## I6Li3Lu (C2)
r2SCAN+rVV10 results
formation energy: -1.43 eV atom⁻¹

## LaBiTe (Pnma)
r²SCAN results
computed energy band gap: 0.42 eV

## (POBr3)(Br2) (P21/m)
r2SCAN+D4 results
mean atomic volume: 34.1 A^3/atom

## Cs2F6Pd (P-3m1)
r2SCAN+rVV10 results
mean atomic volume: 17.8 A^3/atom
experiment: Cs2F6Pd (Fm-3m): volume 20.25 Å³/atom (diffraction)